Simulation summary

* CCsN in #38: PBEsol+D3(BJ) calculated band gap 3.82 eV
* PtS2 in P-3m1: DFT (LDA) V/N 16.5 Å^3/atom [experiment: volume 18.26 Å³/atom (diffraction)]